1. Ga<sub>2</sub>AlNAs<sub>2</sub> (I-4m2): DFT-PBEsol elastic stiffness coefficient c<sub>44</sub> 54.88 GPa, Hill-averaged Poisson ratio 0.282, empirically estimated Vickers hardness 6.972 GPa, longitudinal sound velocity v<sub>l</sub> (polycrystalline) 5.535 km s⁻¹, aggregate shear-wave velocity V<sub>S</sub> 3.049 km s⁻¹, θ<sub>D</sub> from the mean sound velocity 383.2 K
2. Ag<sub>3</sub>Sn (Pm-3m): DFT-PBEsol elastic stiffness coefficient c<sub>44</sub> 33.11 GPa, Hill-averaged Poisson ratio 0.380, longitudinal sound velocity v<sub>l</sub> (polycrystalline) 3.662 km s⁻¹, aggregate shear-wave velocity V<sub>S</sub> 1.611 km s⁻¹, θ<sub>D</sub> from the mean sound velocity 205.9 K
3. NiCu<sub>2</sub>Al (F-43m): DFT (r2SCAN) elastic stiffness coefficient c<sub>44</sub> 126.6 GPa, Hill-averaged Poisson ratio 0.376
4. zinc-blende AlP (F-43m), at 4 GPa: DFT-PBEsol elastic stiffness coefficient c<sub>44</sub> 60.46 GPa, Hill-averaged Poisson ratio 0.307, longitudinal sound velocity v<sub>l</sub> (polycrystalline) 8.161 km s⁻¹, aggregate shear-wave velocity V<sub>S</sub> 4.305 km s⁻¹, θ<sub>D</sub> from the mean sound velocity 531.6 K; vs measured: AlP (F-43m) at ambient pressure: Debye temperature 687 K (300 K)
5. elemental lead (Pb) (Fm-3m): DFT-PBEsol elastic stiffness coefficient c<sub>44</sub> 20.41 GPa, Hill-averaged Poisson ratio 0.373, longitudinal sound velocity v<sub>l</sub> (polycrystalline) 2.389 km s⁻¹, aggregate shear-wave velocity V<sub>S</sub> 1.073 km s⁻¹, θ<sub>D</sub> from the mean sound velocity 116.2 K; vs measured: C44 14.4 GPa (single crystal, 293 K, ultrasonic), Poisson's ratio 0.431, longitudinal speed of sound 2 km/s (298 K), transverse speed of sound 0.7 km/s (isotropic), Debye temperature 88 K (approximate value)
6. RbN<sub>2</sub> (I4/mmm), keeping the RbO<sub>2</sub> lattice: MACE-MPA-0 (machine-learned potential) elastic stiffness coefficient c<sub>44</sub> 3.89 GPa, Hill-averaged Poisson ratio 0.347
7. body-centered cubic elemental tantalum: DFT-PBEsol elastic stiffness coefficient c<sub>44</sub> 77.15 GPa, Hill-averaged Poisson ratio 0.349, longitudinal sound velocity v<sub>l</sub> (polycrystalline) 4.225 km s⁻¹, aggregate shear-wave velocity V<sub>S</sub> 2.036 km s⁻¹, θ<sub>D</sub> from the mean sound velocity 261.4 K; vs measured: C44 82.6 GPa (cubic, single crystal, 298 K), Poisson's ratio 0.35 (bcc, soft annealed), longitudinal speed of sound 4159 m/s (293 K), transverse speed of sound 2.09 km/s, Debye temperature 240 K (compiled low-temperature limit)
8. B2 LaTl: DFT-PBEsol elastic stiffness coefficient c<sub>44</sub> 30.46 GPa, Hill-averaged Poisson ratio 0.365
9. BGaP<sub>2</sub> (R3m): PET-OMat-S (machine-learned potential) elastic stiffness coefficient c<sub>44</sub> 67.15 GPa, Hill-averaged Poisson ratio 0.219, empirically estimated Vickers hardness 10.88 GPa, longitudinal sound velocity v<sub>l</sub> (polycrystalline) 7.370 km s⁻¹, aggregate shear-wave velocity V<sub>S</sub> 4.422 km s⁻¹, θ<sub>D</sub> from the mean sound velocity 577.3 K
10. CuWMoAl (F-43m): DFT-PBEsol elastic stiffness coefficient c<sub>44</sub> 101.2 GPa, direction-averaged ω<sub>p</sub> 5.434 eV, ρ<sub>0λ</sub> averaged over transport directions 9.220 10⁻¹⁶ Ω m², Hill-averaged Poisson ratio 0.399
11. CdAg (Pm-3m): LAK elastic stiffness coefficient c<sub>44</sub> 40.45 GPa, Hill-averaged Poisson ratio 0.375
12. RbLiSe (P4/nmm): PET-OMAD-S (machine-learned potential) elastic stiffness coefficient c<sub>44</sub> 11.75 GPa, Hill-averaged Poisson ratio 0.238, longitudinal sound velocity v<sub>l</sub> (polycrystalline) 3.386 km s⁻¹, aggregate shear-wave velocity V<sub>S</sub> 1.984 km s⁻¹, θ<sub>D</sub> from the mean sound velocity 221.7 K
13. cubic aluminium arsenide, at 2 GPa: DFT-PBEsol elastic stiffness coefficient c<sub>44</sub> 52.22 GPa, Hill-averaged Poisson ratio 0.289, longitudinal sound velocity v<sub>l</sub> (polycrystalline) 5.937 km s⁻¹, aggregate shear-wave velocity V<sub>S</sub> 3.236 km s⁻¹, θ<sub>D</sub> from the mean sound velocity 381.8 K; vs measured: AlAs (F-43m) at ambient pressure: longitudinal speed of sound 5.7 km/s (approximate, derived from GaAs/AlAs superlattice line frequencies with elastic model, along growth axis, Raman folded acoustic phonons); AlAs (sphalerite, F-43m) at ambient pressure: Debye temperature 417 K; AlAs (zinc blende, F-43m) at ambient pressure: C44 57.2 GPa (300 K); AlAs (zincblende, F-43m) at ambient pressure: Poisson's ratio 0.3
14. CuTaW<sub>2</sub> (P4mm): SevenNet-0 (machine-learned potential) elastic stiffness coefficient c<sub>44</sub> 44.68 GPa, Hill-averaged Poisson ratio 0.436, longitudinal sound velocity v<sub>l</sub> (polycrystalline) 4.013 km s⁻¹, aggregate shear-wave velocity V<sub>S</sub> 1.353 km s⁻¹, θ<sub>D</sub> from the mean sound velocity 183.9 K
15. sphalerite (zinc monosulfide): DFT-PBE elastic stiffness coefficient c<sub>44</sub> 46.03 GPa, Hill-averaged Poisson ratio 0.298, longitudinal sound velocity v<sub>l</sub> (polycrystalline) 5.345 km s⁻¹, aggregate shear-wave velocity V<sub>S</sub> 2.866 km s⁻¹, θ<sub>D</sub> from the mean sound velocity 350.7 K; vs measured: C44 44.83 GPa (zinc blende), Poisson's ratio 0.31 (cubic, polycrystal, 293 K), longitudinal speed of sound 5.36 km/s (sphalerite), transverse speed of sound 2.776 km/s (295 K, Voigt-Reuss-Hill average of measured elastic constants), Debye temperature 340 K (β (cubic), single crystal)
16. L12 Ag<sub>3</sub>Au: DFT-PBEsol elastic stiffness coefficient c<sub>44</sub> 53.10 GPa, Hill-averaged Poisson ratio 0.377, longitudinal sound velocity v<sub>l</sub> (polycrystalline) 3.728 km s⁻¹, aggregate shear-wave velocity V<sub>S</sub> 1.659 km s⁻¹, θ<sub>D</sub> from the mean sound velocity 218.2 K
17. CdHgS2 (P-4m2): PET-OMAD-S (machine-learned potential) elastic stiffness coefficient c<sub>44</sub> 24.25 GPa, Hill-averaged Poisson ratio 0.378, longitudinal sound velocity v<sub>l</sub> (polycrystalline) 3.581 km s⁻¹, aggregate shear-wave velocity V<sub>S</sub> 1.584 km s⁻¹, θ<sub>D</sub> from the mean sound velocity 182.0 K
18. GaAl2NAs2 (I-4m2): DFT-PBEsol elastic stiffness coefficient c<sub>44</sub> 57.76 GPa, Hill-averaged Poisson ratio 0.281, empirically estimated Vickers hardness 7.317 GPa, longitudinal sound velocity v<sub>l</sub> (polycrystalline) 5.935 km s⁻¹, aggregate shear-wave velocity V<sub>S</sub> 3.276 km s⁻¹, θ<sub>D</sub> from the mean sound velocity 417.6 K
19. L10 TiGa: MACE-MPA-0 (machine-learned potential) elastic stiffness coefficient c<sub>44</sub> 110.9 GPa, Hill-averaged Poisson ratio 0.256, longitudinal sound velocity v<sub>l</sub> (polycrystalline) 5.913 km s⁻¹, aggregate shear-wave velocity V<sub>S</sub> 3.387 km s⁻¹, θ<sub>D</sub> from the mean sound velocity 447.3 K
20. TaNb<sub>2</sub>C<sub>3</sub> (P-3m1): PET-OMat-S (machine-learned potential) elastic stiffness coefficient c<sub>44</sub> 199.7 GPa, Hill-averaged Poisson ratio 0.263, longitudinal sound velocity v<sub>l</sub> (polycrystalline) 7.242 km s⁻¹, aggregate shear-wave velocity V<sub>S</sub> 4.105 km s⁻¹, θ<sub>D</sub> from the mean sound velocity 604.3 K
21. aluminium (Al) (Fm-3m): DFT-PBE elastic stiffness coefficient c<sub>44</sub> 36.10 GPa, Hill-averaged Poisson ratio 0.319, longitudinal sound velocity v<sub>l</sub> (polycrystalline) 6.692 km s⁻¹, aggregate shear-wave velocity V<sub>S</sub> 3.451 km s⁻¹, θ<sub>D</sub> from the mean sound velocity 452.2 K; vs measured: C44 28.4 GPa (fcc, single crystal, 298 K), Poisson's ratio 0.34 (pure, soft), longitudinal speed of sound 6.32 km/s (at 5 MHz), transverse speed of sound 3111 m/s (isotropic, derived from tabulated elastic moduli), Debye temperature 395 K (from electrical resistivity)
22. BeZnS<sub>2</sub> (P-4m2): PET-OMAD-S (machine-learned potential) elastic stiffness coefficient c<sub>44</sub> 60.38 GPa, Hill-averaged Poisson ratio 0.269, longitudinal sound velocity v<sub>l</sub> (polycrystalline) 6.472 km s⁻¹, aggregate shear-wave velocity V<sub>S</sub> 3.637 km s⁻¹, θ<sub>D</sub> from the mean sound velocity 472.6 K
23. HfWRuC (P-6m2): PET-OMAD-S (machine-learned potential) elastic stiffness coefficient c<sub>44</sub> 67.46 GPa, Hill-averaged Poisson ratio 0.321, longitudinal sound velocity v<sub>l</sub> (polycrystalline) 5.139 km s⁻¹, aggregate shear-wave velocity V<sub>S</sub> 2.637 km s⁻¹, θ<sub>D</sub> from the mean sound velocity 368.7 K
24. zincblende indium monophosphide (F-43m), at 6 GPa: DFT-PBEsol elastic stiffness coefficient c<sub>44</sub> 43.20 GPa, Hill-averaged Poisson ratio 0.350, longitudinal sound velocity v<sub>l</sub> (polycrystalline) 5.118 km s⁻¹, aggregate shear-wave velocity V<sub>S</sub> 2.456 km s⁻¹, θ<sub>D</sub> from the mean sound velocity 287.0 K; vs measured: InP (F-43m) at ambient pressure: C44 46 GPa (single crystal, 298 K), Poisson's ratio 0.292 (isotropic average of measured elastic constants), transverse speed of sound 3.1 km/s, Debye temperature 422 K (300 K, calorimetric); InP (zincblende, F-43m) at ambient pressure: longitudinal speed of sound 5.13 km/s (300 K)